Calculated properties

MgZn5O6 [C2/m], neutral Mg-on-Zn antisite (site 3 of 3), 36-atom cell
functional: rev-vdW-DF2
calculated widest gap near the Fermi level: 1.482 eV
calculated gap between filled and empty levels: 1.482 eV

LiFeMoO4Cl [P2_1/m, no. 11], Ga on the Fe site, on 1 of 4 sublattice sites
functional: HSE06
remark: doubtful
calculated widest gap near the Fermi level: 1.845 eV

Pb3O4 [P4_2/mbc, no. 135], Br on the O site (site 1 of 2), on 1 of 16 sublattice sites
functional: rSCAN
calculated widest gap near the Fermi level: 1.067 eV
calculated gap between filled and empty levels: 0.000 eV
expt.: undoped Pb3O4 (red lead, P42/mbc): band gap = 2.14 eV

wurtzite MgTe, Ru on the Mg site, on 1 of 18 sublattice sites
functional: r2SCAN
remark: doubtful
calculated widest gap near the Fermi level: 0.742 eV
expt.: undoped MgTe (β, wurtzite, P63mc): band gap = 3.49 eV (direct)

Zn2SSe [Pmc21], neutral Se vacancy (site 1 of 2), 32-atom cell
functional: HSE06
calculated widest gap near the Fermi level: 2.505 eV
calculated gap between filled and empty levels: 2.505 eV

Be3CdZn3S7 [R3m, no. 160], neutral missing Be atom (site 1 of 3), supercell of 42 atoms
functional: HSE06
calculated widest gap near the Fermi level: 2.719 eV
calculated gap between filled and empty levels: 0.000 eV
net spin moment of the cell: 2 μB
largest spin moment on one atom: 0.315 μB

In3Al3P2As4 [C222, no. 21]
functional: optB88-vdW
calculated widest gap near the Fermi level: 1.023 eV
calculated gap between filled and empty levels: 1.023 eV

In2S3 [R-3c], Y substituting for In, 1 in 12
functional: HSE06
calculated widest gap near the Fermi level: 1.613 eV
calculated gap between filled and empty levels: 1.613 eV
expt.: undoped In2S3 (I41/amd): band gap = 2.1 eV

SiN2 [Pa-3, no. 205]
functional: HSE06
calculated widest gap near the Fermi level: 6.859 eV
calculated gap between filled and empty levels: 6.859 eV

HgZn4Te5 [I-4m2]
functional: r2SCAN
calculated widest gap near the Fermi level: 1.137 eV
calculated gap between filled and empty levels: 1.137 eV

CaGe2O5 [Pbam], Ni substituting for Ge (6-fold site), 1 in 8
functional: HSE06
calculated widest gap near the Fermi level: 3.004 eV
calculated gap between filled and empty levels: 3.004 eV

MgCoCuO4 [Imma, no. 74], neutral missing O atom (4-fold site), supercell of 28 atoms
functional: HISS
calculated widest gap near the Fermi level: 1.570 eV
calculated gap between filled and empty levels: 1.570 eV
net spin moment of the cell: 8 μB
largest spin moment on one atom: 1.756 μB

K2H2FeOF5 [C2/c], Sr substituting for K, 1 in 8
functional: HSE12
calculated widest gap near the Fermi level: 4.592 eV
calculated gap between filled and empty levels: 0.067 eV
net spin moment of the cell: 19 μB
largest spin moment on one atom: 4.293 μB

NaAuI4O12 [P1, no. 1]
functional: HISS
calculated widest gap near the Fermi level: 4.390 eV
calculated gap between filled and empty levels: 4.390 eV
expt.: band gap = 2.6 eV

Ga4Al2P3As3 [P-4m2, no. 115], Se on the P site (next to 4 Ga), with 8.33% selenium
functional: PBEsol
calculated widest gap near the Fermi level: 1.069 eV
calculated gap between filled and empty levels: 0.000 eV

MgCdZn4S6 [P3m1, no. 156], neutral missing S atom (site 4 of 6), supercell of 36 atoms
functional: BLYP
calculated widest gap near the Fermi level: 1.660 eV
calculated gap between filled and empty levels: 1.660 eV

RbAlC2O6 [R-3], Co substituting for Al, 1 in 4
functional: HSE06
remark: doubtful
calculated widest gap near the Fermi level: 2.694 eV

M-fergusonite LuNbO4, Ag on the Nb site, on 1 of 4 sublattice sites
functional: DD-r2SCANH
remark: doubtful
calculated widest gap near the Fermi level: 2.872 eV

Cs2MoF5 [P4/mmm], neutral Cs interstitial, 32-atom cell
functional: HSE06
calculated widest gap near the Fermi level: 3.728 eV
calculated gap between filled and empty levels: 0.000 eV

Mg2Cd2Zn3O7 [R3m, no. 160], neutral Zn-on-Mg antisite (site 2 of 2), supercell of 42 atoms
functional: DD-RSH-CAM
calculated widest gap near the Fermi level: 2.907 eV
calculated gap between filled and empty levels: 2.907 eV

Al4PAs2Sb [Amm2, no. 38], neutral missing Al atom (next to 2 As and 2 P), supercell of 32 atoms
functional: HSE06
calculated widest gap near the Fermi level: 1.327 eV
calculated gap between filled and empty levels: 0.000 eV

Cd3Zn3Se5Te [Cm, no. 8], neutral missing Se atom (site 5 of 5), supercell of 36 atoms
functional: PBEsol
calculated widest gap near the Fermi level: 1.171 eV
calculated gap between filled and empty levels: 1.171 eV

Sb2Se2Te [R-3m, no. 166], Li on the Sb site, on 1 of 26 sublattice sites
functional: HSE06
remark: doubtful: the k-mesh, or the interpolation on it, may be too coarse
calculated widest gap near the Fermi level: 0.735 eV

Ba2Nb2O7 [C2/m], Ca substituting for Ba, 1 in 6
functional: PBEsol
calculated widest gap near the Fermi level: 3.995 eV
calculated gap between filled and empty levels: 3.995 eV